Simulation summary

We ran GGA-PBEsol on orthorhombic Sc2NiBi in Amm2, #38 (remark: without LO-TO splitting) and found that its highest optical phonon frequency at Γ is 224 cm⁻¹. When trigonal HgMg3Se3Te in P3m1, #156 is calculated with HSE, the mean atomic volume is 29 Å³/atom. We ran GGA-PBEsol on tetragonal Zr4TiZn in P4/mmm, #123 and found that its formation energy is -0.1 eV/atom. In the lab, Cu2Se (F-43m) shows a volume of 16.60 Å³/atom (diffraction). When Cu2Se in Pn-3m is calculated with HSE, the mean atomic volume is 24 Å³/atom.